First-principles data

HfTi2Cr2N5 (R3m, #160), R3m-type order, 10% pairs of dissimilar atoms by HSEsol (remark: not the ground state) -> largest on-site spin moment 2.620 μB
HgMn3Se3Te (P3m1), spins alternating (11-20) planes by DFT (r2SCAN) -> largest on-site spin moment 4.430 μB, total energy relative to the ferromagnetically initialized calculation -86.10 meV per Mn atom
ordered FeI2.5Br0.5 (Cm, #8) by r²SCAN+rVV10 -> largest on-site spin moment 3.857 μB
MnGe4Te5 (I4, #79) by HISS (remark: not the ground state) -> largest on-site spin moment 4.730 μB
Mg2MnWO6 (P2_1/c, #14), ↑↓↑↓ spin stacking of (001) planes by PBEsol+SOC -> largest on-site spin moment 4.271 μB, maximum absolute site-resolved orbital moment m_orb 0.017 μB
InMnGaF6 (P312, #149) by hybrid DFT (HSE06) -> largest on-site spin moment 4.646 μB
Ba2CoPO6 (Fm-3m, #225), ↑↓↑↓ spin stacking of (001) planes by DFT (r2SCAN) (remark: doubtful: the result may have an error that comes from the set-up or the analysis) -> largest on-site spin moment 2.781 μB
Cs2MoI3Br3 (P-3m1, #164), -2% (0001) biaxial strain by HSEsol -> largest on-site spin moment 1.807 μB
rubidium manganese trichloride (P4/mbm, #127), moments aligned in the same direction by LDA+U -> largest on-site spin moment 4.579 μB [lab value: RbMnCl3 (phase not stated): ordered moment 4.2 μB (for Mn, 4.2 K, from (102) magnetic line, neutron diffraction)]
Sr2FeCuO4 (C2/m, #12), pressure: 4.5 GPa by r²SCAN+rVV10 -> largest on-site spin moment 2.550 μB
Ce2S2Te (P-3m1, #164) by PBEsol+SOC -> largest on-site spin moment 0.861 μB, maximum absolute site-resolved orbital moment m_orb 0.926 μB
Sr2FeZnO6 (Fm-3m, #225) by DFT (r2SCAN) (remark: doubtful: two programs disagree under PBEsol) -> largest on-site spin moment 2.498 μB
CaMo2O4 (I41/amd) by hybrid DFT (HSE06) -> largest on-site spin moment 2.186 μB
AmOI, sheet by hybrid DFT (HSE06) -> largest on-site spin moment 5.424 μB
FePd4Au (Pmmm, #47), udud magnetic order by WC -> largest on-site spin moment 3.209 μB, total energy with respect to the ferromagnetically initialised state 89.85 meV per Fe atom
CrRuP (Pnma, #62), pressure: 2.5 GPa by DFT (r2SCAN) -> largest on-site spin moment 3.226 μB, median optical transition energy 2.016 eV
Sc2MnZrO6 (R3) by r²SCANh -> largest on-site spin moment 4.552 μB
PtMn (P4/mmm, #123) by DFT (LDA) -> largest on-site spin moment 2.991 μB, M_orb for the most magnetic atomic species 0.073 μB [lab value: ordered moment 4.3 μB (tetragonal, for Mn, 290 K)]
bismuth manganite (C2/c, #15), spin-polarized, FM by hybrid DFT (HSE06) -> largest on-site spin moment 4.302 μB [lab value: BiMnO3 (monoclinic perovskite, C2): ordered moment 3.2 μB (for Mn, 20 K, neutron powder diffraction)]
Li2MnBr5 (Cm, #8) by DFT (r2SCAN) -> largest on-site spin moment 3.823 μB
Sr3NiSb2O9 (P-3m1, #164) by HSE03 -> largest on-site spin moment 1.737 μB
Co2FeSi (Fm-3m), +3.6% shear strain between [001] and [110] by PBEsol+SOC -> largest on-site spin moment 2.667 μB, maximum absolute site-resolved orbital moment m_orb 0.067 μB [lab value: unstrained Co2FeSi (L2_1 full Heusler, Fm-3m): ordered moment 2.6 μB (for Fe, 300 K, XMCD at L2)]
iridium tetrafluoride (Fdd2, #43), +1% (100) biaxial strain by hybrid DFT (HSE06) -> largest on-site spin moment 0.737 μB
Cu4CoSn2S7 (C2, #5) by optB86b-vdW (remark: not the ground state) -> largest on-site spin moment 2.111 μB